DFT results

r2SCAN+U run on MnO2 [P2/m] finished: largest local moment = 2.70 μB, magnetic polarization J = 0.59 T, energy gain of the FM state over the most stable alternative spin configuration = -18 meV per magnetic atom [measured: MnO2 (rutile, P42/mnm): ordered moment 2.34 μB (for Mn, neutron scattering)]
r2SCAN run on Ca5Ir9B2Sb2 [P-6m2] finished: atomic volume = 17.1 A^3/atom
PBE run on Pd₃Fe [P6₃/mmc, hexagonal] finished: largest local moment = 3.34 μB, magnetic polarization J = 0.84 T, abs(P(EF)) = 43 %, energy gain of the FM state over the most stable alternative spin configuration = 75 meV per magnetic atom [measured: Pd3Fe (Cu3Au type, Pm-3m): ordered moment 2.86 μB (for Fe); Pd3Fe (phase not stated): saturation moment per atom 1.09 μB (atomically ordered, extrapolated to 0 K and infinite field, magnetic induction)]
PBE run on Co2VGa [Fm-3m] finished: ΔEf = -0.30 eV per atom [measured: formation enthalpy -113 kJ/mol (at 298 K, by direct synthesis calorimetry)]
r2SCAN+rVV10 run on AuNaSe [Cmcm, orthorhombic], non-spin-polarized finished: mass density = 6.91 g/cm³, cohesive energy of the solid = 3.22 eV per atom
r2SCAN run on Sn₃CuCo₅Zr₃ [P3m1, trigonal] finished: net magnetization = 0.00 Bohr magnetons per atom
r2SCAN run on W₂ZnO₆ [P4₂/mnm, tetragonal] finished: elastic shear modulus = 110 GPa, E = 284 GPa
r2SCAN run on NiCoRe₂Si₂ [Cmcm, orthorhombic] finished: elastic shear modulus = 154.1 GPa, E = 397 GPa
PBEsol run on YbBO₃ [R3̄c, rhombohedral] finished: Hubbard-I f-to-conduction-band excitation energy = 8.1 eV
r2SCAN run on PtGeS [Pca2₁, orthorhombic] finished: net magnetization = 0.00 Bohr magnetons per atom
r2SCAN run on Zr5S9Cl2 [C2/m] finished: net magnetization = 0.00 Bohr magnetons per atom
r2SCAN+rVV10 run on TcOsCl₆ [P3̄1m, trigonal] finished: net magnetization = 0.00 Bohr magnetons per atom
r2SCAN run on Sr₂N₂H₄ [Imm2, orthorhombic] finished: atomic volume = 14.6 A^3/atom
PBE run on Ni₂YGe₂ [I4/mmm, tetragonal], non-spin-polarized finished: mass density = 7.17 g/cm³, cohesive energy of the solid = 4.93 eV per atom, D(EF) = 0.66 per eV per atom
r2SCAN+U run on Mo₂Y₂O₅ [P4₂/m, tetragonal] finished: mass density = 6.16 g/cm³, decomposition energy (negative if stable) = 243 meV atom⁻¹
an optimally tuned hybrid (PBE-based) run on MoLiKO₄ [P2₁3, cubic] finished: SR exact-exchange weight from optimal tuning = 30.2 %, Wannier function spread (tuning orbital) = 3.10 Å²
r2SCAN+rVV10 run on AuAg₂CsTe₂ [P1̄, triclinic] finished: mass density = 7.14 g/cm³, decomposition energy (negative if stable) = 31 meV atom⁻¹, cohesive energy of the solid = 3.09 eV per atom
r2SCAN run on Cr₉NiK₂S₁₆ [P1̄, triclinic] (remark: the magnetic order is undecided) finished: net magnetization = 0.36 Bohr magnetons per atom
r2SCAN+U run on Mn₂CoLi₃O₆ [C2, monoclinic] finished: atomic volume = 8.9 A^3/atom
r2SCAN run on In₃Ir [P4₂/mnm, tetragonal] finished: ΔEf = -0.27 eV per atom
PBE run on K2TiS3 [C2/m] finished: atomic volume = 24.2 A^3/atom
DD-r2SCANH with spin-orbit coupling run on WKOF₅ [I4mm, tetragonal] finished: minimum direct energy gap less the fundamental gap with the dielectric-dependent hybrid DD-r²SCANH = 0.00 eV
r2SCAN+rVV10 run on Ta₅Co₄Te₆ [P3̄m1, trigonal] finished: ΔEf = -0.29 eV per atom
PBE run on Fe₂ScP₂ [I4/mmm, tetragonal] finished: atomic volume = 12.9 A^3/atom